{"formula": "Cs2O (11-20) surface", "sg": "R-3m, no. 166", "case": "6.4 Å film", "xc": "PBE0@PBE", "theoretical bandgap [eV]": 2.56, "measured": "Cs2O (R-3m): band gap 2.0 eV (n-type)"}
{"formula": "Cd3Br4Cl2", "sg": "P-1, no. 2", "case": "two-dimensional structure, 2 layers", "xc": "HSE06@PBE", "theoretical bandgap [eV]": 4.34}
{"formula": "V2CP MAX phase (11-20) surface", "sg": "P63/mmc, no. 194", "case": "7.6 Å film", "xc": "PBEsol", "theoretical bandgap [eV]": 0.00}
{"formula": "Zn3SeTe2 (11-20) surface", "sg": "P3m1, no. 156", "case": "6.4 Å film", "xc": "HSE06@PBE", "theoretical bandgap [eV]": 2.52}
{"formula": "CrOCl", "sg": "Pmmn, no. 59", "xc": "HSEsol", "theoretical bandgap [eV]": 3.17, "measured": "band gap 3.2 eV"}
{"formula": "monoclinic ZrO2 (001) surface", "sg": "P21/c, no. 14", "case": "10.3 Å film", "xc": "LDA", "theoretical bandgap [eV]": 3.47, "measured": "bulk ZrO2 (P21/c): band gap 5.5 eV"}
{"formula": "Li3Ga2 (0001) surface", "sg": "R-3m, no. 166", "case": "18.4 Å film", "xc": "r2SCAN+D3(BJ)", "theoretical bandgap [eV]": 0.00}
{"formula": "BaCl2", "case": "(10-10)-oriented film, about 14 Å thick, with I for the outermost Cl", "xc": "HSE06@PBE", "theoretical bandgap [eV]": 4.61}
{"formula": "Hf4CN3", "sg": "R-3m, no. 166", "xc": "PBEsol", "theoretical bandgap [eV]": 0.00}
{"formula": "RbSn3 (0001) surface", "sg": "P63/mmc, no. 194", "case": "8.1 Å film", "xc": "vdW-DF-cx", "theoretical bandgap [eV]": 0.00}
{"formula": "InScO3 (100) surface", "sg": "C2/m, no. 12", "case": "5.7 Å film", "xc": "LDA", "theoretical bandgap [eV]": 1.85}
{"formula": "CoCu2", "sg": "Fm-3m, no. 225", "xc": "PBE", "theoretical bandgap [eV]": 0.00}
{"formula": "Mg3BeO4", "sg": "Cm", "xc": "HSE06@PBE", "theoretical bandgap [eV]": 5.38}
{"formula": "PdPtTe2 (11-20) surface", "sg": "R3m, no. 160", "case": "8.0 Å film", "xc": "LDA", "theoretical bandgap [eV]": 0.00}
{"formula": "Si2CN4", "sg": "Aea2", "xc": "HSE06@PBE", "theoretical bandgap [eV]": 5.75}
{"formula": "4H-SnSe2", "sg": "P63mc", "case": "sheet, 2 layers", "xc": "LDA", "theoretical bandgap [eV]": 0.50, "measured": "bulk SnSe2 (phase not stated): band gap 1.0 eV (indirect, bulk)"}
{"formula": "VSbO5", "sg": "Pm, no. 6", "xc": "PBE0", "theoretical bandgap [eV]": 2.26}
{"formula": "LiGaCl4", "sg": "C2/m, no. 12", "case": "two-dimensional structure, 3 layers", "xc": "HSE06@PBE", "theoretical bandgap [eV]": 4.59}
{"formula": "Ga3PAsSb", "sg": "Cm", "xc": "PBE0@PBE", "theoretical bandgap [eV]": 1.42}
{"formula": "LaOBiSe2", "case": "two-dimensional structure", "xc": "PBEsol+D3(BJ)", "theoretical bandgap [eV]": 0.87}
{"formula": "orthorhombic perovskite NaTaO3", "sg": "Pnma, no. 62", "xc": "PBE", "theoretical bandgap [eV]": 2.62, "measured": "band gap 4.1 eV (orthorhombic, direct)"}
{"formula": "Mg5ZnO6 (100) surface", "sg": "C2/m, no. 12", "case": "19.2 Å film", "xc": "LDA", "theoretical bandgap [eV]": 3.00}
{"formula": "BiSbTe3", "sg": "R3m, no. 160", "case": "two-dimensional structure, 1 layer", "xc": "HSE06", "theoretical bandgap [eV]": 1.22}
{"formula": "Cd2HgS2Te (11-20) surface", "sg": "P3m1, no. 156", "case": "6.4 Å film", "xc": "PBE", "theoretical bandgap [eV]": 1.46}
{"formula": "In2Ga4Se3S3", "sg": "Cm, no. 8", "case": "two-dimensional structure, 2 layers", "xc": "r2SCAN+D3(BJ)", "theoretical bandgap [eV]": 1.93}
{"formula": "Si5C3Ge2 (100) surface", "sg": "C2, no. 5", "case": "15.3 Å film", "xc": "LDA", "remark": "doubtful: the cells may differ in a second way, such as a distortion that only some of them made, so their differences needn't come from the stated change", "theoretical bandgap [eV]": 0.40}
{"formula": "TaNb3P3N", "sg": "Pm, no. 6", "xc": "revTPSS", "theoretical bandgap [eV]": 0.00}
{"formula": "HfN", "sg": "P63/mmc, no. 194", "xc": "vdW-DF2", "theoretical bandgap [eV]": 0.00, "measured": "HfN (Fm-3m): band gap 0 eV (a metal, no gap)"}
{"formula": "InNbP2Br2", "sg": "Pm, no. 6", "case": "two-dimensional structure, 2 layers", "xc": "r²SCAN", "theoretical bandgap [eV]": 0.39}
{"formula": "SnSb2S2Te2", "sg": "R-3m", "xc": "LDA", "theoretical bandgap [eV]": 0.00}
{"formula": "InPb4Te5", "sg": "I4/mmm", "case": "(100) surface, 4.5 Å film", "xc": "r2SCAN+SOC", "theoretical bandgap [eV]": 0.00}
{"formula": "ordered Mg0.5Cd0.5O", "sg": "P-4m2, no. 115", "xc": "PBEsol", "theoretical bandgap [eV]": 1.00}